C5H7Cl3N2O (P21/c): theory against experiment

Volume. Calculations give 11.78 Å³/atom with r2SCAN+rVV10. Measurements give 12.31 Å³/atom (153 K, diffraction).